We ran DFT-PBEsol on ordered Sn0.125Ge0.125Si0.75 (P-42m) (at 6 GPa) and found that its volume is 20.6 Å³ per atom.
When ordered MgS0.875Se0.125 (P3m1) is calculated with DFT-PBE, the hole mass (harmonic mean over directions) is 0.686 m_e.
We ran rev-vdW-DF2 on ScGe2SbS5 (P3m1) and found that its density is 4.079 g/cm³, its mean distance to the nearest neighbour is 2.627 Å, its lattice constant a is 3.808 Å, its lattice constant c is 15.31 Å and its mean distance from the S site to its first shell of neighbours is 2.705 Å.
When T2-V5B2Si is calculated with optB88-vdW, the theoretical band gap is 0.00 eV.
When ordered W0.75Mo0.25S0.5Se1.5 (P3m1) (-0.8% biaxial strain in the (0001) plane) is calculated with GLLB-SC, the electron effective mass is 0.71 electron masses.
When AsTaBr8 (P2/m) is calculated with PBE+D3(BJ) (remark: without LO-TO splitting), the highest zone-center phonon is 247 cm⁻¹.
When a sheet of WMoTe4 is calculated with SCAN, the electron affinity is 3.57 eV.
We ran DFT-PBE on an atomically thin sheet of lead(II) oxide and found that its hole mass (harmonic mean over directions) is 1.719 m_e.
When Pb2HfSnO6 (P4/mmm) is calculated with DFT-PBEsol, the theoretical band gap is 2.40 eV.
We ran DFT-PBE on an atomically thin sheet of ordered HfS1.5Se0.5 and found that its electron affinity is 5.08 eV.
We ran DFT-PBE on Cd2AsI (R-3m) and found that its volume is 28.0 Å³ per atom.
When scandium nitride (Fm-3m) is calculated with DFT (LDA), the volume is 10.9 Å³ per atom. Experiment gives it a volume of 10.94 Å³/atom (diffraction).